Calculated properties

Calculations on Ge4S5Te3 (#6) (in the unit cell of Hf4S5Te3) with PBE+D3(BJ) yield a ⟨dNN⟩ of 2.529 Å and an average Ge-site bond length (first coordination sphere) of 2.506 Å.

With PBE, we obtain for La2NiGaSb4 (P-4m2) a ρ_calc of 7.256 g/cm3, a ⟨dNN⟩ of 2.982 Å, a cell parameter a of 4.453 Å, a cell length c of 10.31 Å and a mean Ga-site bond distance (CN = 4) of 2.736 Å.

Calculations on YGa2 (#191) with LDA yield a volume of 19.5 Å³ per atom. Experiment gives YGa2 (P6/mmm) a volume of 21.05 Å³/atom (diffraction).

With PBEsol, we obtain for CrTaO4 (#109) ((110) plane strained biaxially by +0.8%) (remark: doubtful) an average electron effective mass of 1.71 m₀.